| Compound | Symmetry | measured | Method | Volume [Å³/atom] |
|---|---|---|---|---|
| CsCl-type AlOs | - | - | r2SCAN | 13.5 |
| orthorhombic IrMoSi | Pnma | - | r2SCAN | 14.2 |
| epsilon-InAu₃ | - | volume 17.98 Å³/atom (diffraction) | r2SCAN+rVV10 | 18.1 |
| rhombohedral MgLiI₃ | R3̄ | - | r2SCAN+rVV10 | 31.2 |
| Ti4N5 | P-1 | - | r2SCAN | 10.2 |
| tetragonal zirconium monotelluride | P4/nmm | ZrTe (P-6m2): volume 23.68 Å³/atom (diffraction) | PBE | 25.9 |
| monoclinic Ga₂₂Pt₄Ir₇Li₁₁ | C2/m | - | BEEF-vdW | 14.7 |
| orthorhombic La₂Li₂Ge₃ | Cmcm | volume 21.55 Å³/atom (200 K, diffraction) | PBE | 21.9 |
| Ni3ZnB2 | C2/m | volume 9.49 Å³/atom (293 K, diffraction) | r2SCAN | 9.2 |
| rhombohedral Rh₃Er₂Ge | R3̄m | - | r2SCAN | 17.3 |
| rhombohedral Ti₈Sr₉GeO₂₇ | R3̄ | - | r2SCAN | 11.8 |
| triclinic GdRb₄Cs₃O₅ | P1 | - | r2SCAN | 26.3 |